First-principles data

## smithsonite (ZnCO3) (R-3c)
GGA-PBE results
mean atomic volume: 10 A^3/atom
experiment: volume = 9.39 Å³/atom (diffraction)

## Zr3TiO8 (I-42m)
rigid-ion Morse (force field) results
mean atomic volume: 11 A^3/atom

## LaB6 (Pm-3m)
LDA results
mean atomic volume: 10 A^3/atom
experiment: volume = 10.26 Å³/atom (diffraction)

## Bi2Sb6SeSTe10 (Pm)
PET-OMAD-S+D3(BJ) (machine-learned potential) results
mean atomic volume: 29 A^3/atom

## CdGe3S4 (R3m)
MACE-MPA-0 (machine-learned potential) results
mean atomic volume: 22 A^3/atom

## VN (P6_3/mmc)
GGA-PBE results
mean atomic volume: 9 A^3/atom
experiment: VN (Fm-3m): volume = 8.82 Å³/atom (293 K, diffraction)

## GdYIn2O6 (Cm)
SevenNet-0 (machine-learned potential) results
mean atomic volume: 15 A^3/atom

## HfSn (P2_13)
PET-MAD-S 1.6 (machine-learned potential) results
mean atomic volume: 22 A^3/atom
experiment: volume = 21.88 Å³/atom (diffraction)

## GaAl2Sb2As (Imm2)
GGA-PBE results
mean atomic volume: 28 A^3/atom

## antifluorite K2Te
GGA-PBE results
mean atomic volume: 46 A^3/atom
experiment: volume = 45.15 Å³/atom (diffraction)

## Nb4C3 (Fmmm)
PET-OMAD-S (machine-learned potential) results
mean atomic volume: 12 A^3/atom

## BaCa3Ti4O12 (Im-3m)
r²SCAN results
mean atomic volume: 12 A^3/atom

## SrPbNiWO6 (F-43m)
r²SCAN results
mean atomic volume: 12 A^3/atom

## CaAgAs (P-62m)
PET-MAD-S 1.6 (machine-learned potential) results
mean atomic volume: 21 A^3/atom
experiment: volume = 21.32 Å³/atom (diffraction)

## PbMgO2 (P4/nmm)
GGA-PBE results
mean atomic volume: 15 A^3/atom

## α-WO3 (P4/nmm)
GGA-PBE results
mean atomic volume: 14 A^3/atom
experiment: volume = 13.83 Å³/atom (diffraction)